compound  symmetry  system  functional  remark  result  expt.
orthorhombic Cu4P2O9  #62  in the unit cell of Ni4P2O9  r2SCAN  -  net magnetic moment 0.27 μB/atom  -
rhombohedral CdCrF6  #148  -  r2SCAN-L  -  largest spin moment on one atom 1.845 μB  -
trigonal Cd5ZnS5Te  #156  -  Stillinger-Weber (force field)  -  bulk modulus 67 GPa  -
C10H2CuF12O4  P-1  at 1 GPa  r2SCAN+D3(BJ)  -  density 2.545 g/cm³; mean distance to the nearest neighbour 1.299 Å; shortest distance from C to its first shell of neighbours 1.074 Å; longest distance from C to its first shell of neighbours 1.536 Å  -
tetragonal Pd7In  #139  -1.5% [001] uniaxial strain  PBEsol  -  theoretical band gap 0.00 eV  -
Co4Cu3  I4/mmm  -2% uniaxial strain along [100]  HSE06  doubtful: the cells may be in different spin or electronic states, so their differences needn't come from the stated change  net magnetic moment 1.07 μB/atom  -
monoclinic Ge4Si7C  #6  -  PET-OMAD-S (machine-learned potential)  -  lowest optical phonon at the zone centre (negative if imaginary) 63.48 cm⁻¹  -
GaB2N2P  Fmm2  -  TASK  -  hole mass (harmonic mean over directions) 1.023 m_e  -
tetragonal KAgC2  #131  -  LDA  -  theoretical band gap 1.64 eV  -
SnO2  Fd-3m  -  rSCAN  -  volume 14.9 Å³/atom  SnO2 (P42/mnm): volume 11.91 Å³/atom (diffraction)
tetragonal Al2GeSe  #122  pressure: 4 GPa  PBEsol  -  theoretical band gap 1.01 eV  -
monoclinic BaFe2As4O14  #15  -  DD-r2SCANH  not the ground state  net magnetic moment 0.48 μB/atom  -
monoclinic Hf2ZrVMn2Si4  #8  +0.8% [010] uniaxial strain  HISS+SOC  -  density of states within about 0.2 eV of the Fermi level 0.325 states/eV per atom  -
tetragonal RaAgSF  #129  -  r2SCAN  -  shear modulus (Hill average) 24.42 GPa; Young's modulus (Hill average) 63.91 GPa; elastic constant C11 96.91 GPa; elastic constant C12 30.42 GPa; elastic constant C13 44.48 GPa  -
rhombohedral ScZrP2  #166  -1.2% [0001] uniaxial strain  optB88-vdW  -  density of states within about 0.2 eV of the Fermi level 0.396 states/eV per atom; mean Fermi velocity 5.987 10⁵ m/s  -
LuGaCl6  C2  -  r2SCAN+D3(BJ)  -  onset of strong absorption (10 per μm) 4.462 eV; reflectance at 589 nm 9.781 %; refractive index at 589 nm 1.910; extinction coefficient at 589 nm 0.000; refractive index at 193 nm 2.556; extinction coefficient at 193 nm 0.320  -